Computed values

Within r²SCAN, Sc16Ge11I (space group P-4) is found to have a volume of 20.4 A^3/atom.
When Pt3Ho (Pm-3m) is measured, the volume is 16.78 Å³/atom (diffraction). Within r²SCAN, Pt3Ho (space group Pm-3m) is found to have a volume of 16.9 A^3/atom.
Within r²SCAN, Al3Co3La (space group P4/nmm) is found to have a volume of 15.4 A^3/atom.
In14MnGeTe8Se16 (space group Cm) was studied in r2SCAN+rVV10, where its volume equals 33.2 A^3/atom.
CoEr2SbI2 (space group P3m1) was studied in r2SCAN+rVV10, where its volume equals 29.3 A^3/atom.
Au3CuY3NaSi4 (space group P6_3/mmc) was studied in PBEsol, where its volume equals 19.7 A^3/atom.
Within r²SCAN, Ru4WZrSc2 (space group R-3m) is found to have a volume of 16.1 A^3/atom.
Within r²SCAN, Nb3Zr2Hf3N8 (space group Im-3m) is found to have a volume of 11.4 A^3/atom.
Th5LaK2O11N (space group P-3m1) was studied in HSE06, where its volume equals 16.4 A^3/atom.
Within r2SCAN+rVV10, KNaBiS2 (space group P-1) is found to have a volume of 28.6 A^3/atom.
Within r²SCAN, Ir5FeMn2 (space group Amm2) is found to have a volume of 13.7 A^3/atom.
Within r2SCAN+rVV10, Zr8P3S9 (space group R-3m) is found to have a volume of 20.9 A^3/atom.
Bi2PtRh2Sb (space group P6_3/mmc) was studied in r2SCAN+rVV10, where its volume equals 20.8 A^3/atom.
In5ZnMg6 (space group P2/m) was studied in r²SCAN, where its volume equals 21.8 A^3/atom.
CuZn3AlSe2S3 (space group C222) was studied in HSE06, where its volume equals 20.7 A^3/atom.
Within r²SCAN, CoCr5Si2 (space group P-4m2) is found to have a volume of 11.3 A^3/atom.